First-principles data

r2SCAN meta-GGA gives β-cobalt aluminide an elastic constant C44 of 161.6 GPa, a Poisson's ratio (Hill average) of 0.249, a longitudinal speed of sound in a polycrystal of 7.467 km/s, a transverse speed of sound in a polycrystal of 4.319 km/s and an elastic Debye temperature of 637.2 K. Experiment gives CoAl (Pm-3m) a Debye temperature of 630 K (calorimetric, adiabatic low-temperature calorimetry).
PET-OMat-S (machine-learned potential) predicts that Li8NbO6 in R-3 has an elastic constant C44 of 63.55 GPa, a Poisson's ratio (Hill average) of 0.317, a longitudinal speed of sound in a polycrystal of 7.110 km/s, a transverse speed of sound in a polycrystal of 3.679 km/s and an elastic Debye temperature of 591.7 K.
PET-OMat-S (machine-learned potential) predicts that NaNbS2 in P63/mmc has an elastic constant C44 of 40.32 GPa.
MACE-MPA-0 (machine-learned potential) gives Hf4WC5 in R-3m an elastic constant C44 of 223.9 GPa, a Poisson's ratio (Hill average) of 0.233, a longitudinal speed of sound in a polycrystal of 6.645 km/s, a transverse speed of sound in a polycrystal of 3.922 km/s and an elastic Debye temperature of 564.4 K.
SevenNet-l3i5 (machine-learned potential) gives Au2CoIn in P3m1 an elastic constant C44 of 15.57 GPa, a Poisson's ratio (Hill average) of 0.455, a longitudinal speed of sound in a polycrystal of 3.218 km/s, a transverse speed of sound in a polycrystal of 0.924 km/s and an elastic Debye temperature of 121.6 K.
PET-OMat-S (machine-learned potential) predicts that HfRuPtSi2 in I-4m2 has an elastic constant C44 of 68.30 GPa, a Poisson's ratio (Hill average) of 0.314, a longitudinal speed of sound in a polycrystal of 5.239 km/s, a transverse speed of sound in a polycrystal of 2.727 km/s and an elastic Debye temperature of 363.1 K.
EAM (force field) gives Fe4Pt5Ni7 in P-4m2 an elastic constant C44 of 90.81 GPa.
MACE-MPA-0 (machine-learned potential) gives TiIr2Al in P4/mmm an elastic constant C44 of 92.78 GPa, a Poisson's ratio (Hill average) of 0.338, a longitudinal speed of sound in a polycrystal of 5.428 km/s, a transverse speed of sound in a polycrystal of 2.685 km/s and an elastic Debye temperature of 368.0 K.
PET-OMat-S (machine-learned potential) predicts that LiZnAsO4 in I-4 has an elastic constant C44 of 36.04 GPa.
PET-OMAD-S (machine-learned potential) gives La2NiZnSe6 in R-3 an elastic constant C44 of 15.12 GPa, a Poisson's ratio (Hill average) of 0.377, a longitudinal speed of sound in a polycrystal of 3.698 km/s, a transverse speed of sound in a polycrystal of 1.646 km/s and an elastic Debye temperature of 198.1 K.
MACE-MPA-0 (machine-learned potential) gives PtCo3SiS2 in R-3m an elastic constant C44 of 53.66 GPa.
PET-OMat-S (machine-learned potential) predicts that TaSiC2 in P63mc has an elastic constant C44 of 43.85 GPa, a Poisson's ratio (Hill average) of 0.311, a longitudinal speed of sound in a polycrystal of 6.197 km/s, a transverse speed of sound in a polycrystal of 3.244 km/s and an elastic Debye temperature of 466.8 K.
GFN1-xTB (tight binding) gives ordered Si0.5Ge0.5 in R-3m an elastic constant C44 of 34.12 GPa.
PET-OMat-S (machine-learned potential) predicts that YAlN2 in P3m1 has an elastic constant C44 of 33.61 GPa, a Poisson's ratio (Hill average) of 0.348, a longitudinal speed of sound in a polycrystal of 6.759 km/s, a transverse speed of sound in a polycrystal of 3.265 km/s and an elastic Debye temperature of 449.4 K.
MACE-MPA-0 (machine-learned potential) gives CdZn5O6 in P3m1 (at the lattice parameters of MgZn5O6) an elastic constant C44 of 21.84 GPa, a Poisson's ratio (Hill average) of 0.415, a longitudinal speed of sound in a polycrystal of 5.709 km/s, a transverse speed of sound in a polycrystal of 2.173 km/s and an elastic Debye temperature of 317.4 K.
PET-OMat-S (machine-learned potential) gives MoTi3Nb2N6 in P4/mmm an elastic constant C44 of 19.25 GPa and a Poisson's ratio (Hill average) of 0.382.
PET-OMAD-S (machine-learned potential) predicts that PbGeSi4N8 in R3m has an elastic constant C44 of 138.9 GPa, a Poisson's ratio (Hill average) of 0.238, a longitudinal speed of sound in a polycrystal of 8.491 km/s, a transverse speed of sound in a polycrystal of 4.976 km/s and an elastic Debye temperature of 770.5 K.
PET-OMat-S (machine-learned potential) gives K2AgFeH6 in P4/mmm an elastic constant C44 of 23.12 GPa, a Poisson's ratio (Hill average) of 0.196, a longitudinal speed of sound in a polycrystal of 4.493 km/s, a transverse speed of sound in a polycrystal of 2.763 km/s and an elastic Debye temperature of 393.0 K.
PET-OMat-S (machine-learned potential) gives YPtAl in P-62m an elastic constant C44 of 52.02 GPa, a Poisson's ratio (Hill average) of 0.354, a longitudinal speed of sound in a polycrystal of 4.197 km/s, a transverse speed of sound in a polycrystal of 1.996 km/s and an elastic Debye temperature of 246.7 K.
PET-OMAD-S (machine-learned potential) predicts that germanium monosulfide in R3m has an elastic constant C44 of 50.40 GPa, a Poisson's ratio (Hill average) of 0.244, a longitudinal speed of sound in a polycrystal of 4.561 km/s, a transverse speed of sound in a polycrystal of 2.653 km/s and an elastic Debye temperature of 325.6 K.
PET-MAD-S 1.6 (machine-learned potential) predicts that InAuSb2 in R3m has an elastic constant C44 of 7.67 GPa, a Poisson's ratio (Hill average) of 0.429, a longitudinal speed of sound in a polycrystal of 2.919 km/s, a transverse speed of sound in a polycrystal of 1.026 km/s and an elastic Debye temperature of 109.6 K.
PET-OMat-S (machine-learned potential) gives PtCu4 in R-3m an elastic constant C44 of 49.81 GPa, a Poisson's ratio (Hill average) of 0.330, a longitudinal speed of sound in a polycrystal of 4.563 km/s, a transverse speed of sound in a polycrystal of 2.299 km/s and an elastic Debye temperature of 327.9 K.
PET-OMAD-S (machine-learned potential) gives TlAlPAs in P3m1 an elastic constant C44 of 23.44 GPa, a Poisson's ratio (Hill average) of 0.296, a longitudinal speed of sound in a polycrystal of 4.172 km/s, a transverse speed of sound in a polycrystal of 2.247 km/s and an elastic Debye temperature of 255.7 K.
PET-OMAD-S (machine-learned potential) gives ordered Ta0.5Nb0.5C in P-6 an elastic constant C44 of 126.1 GPa.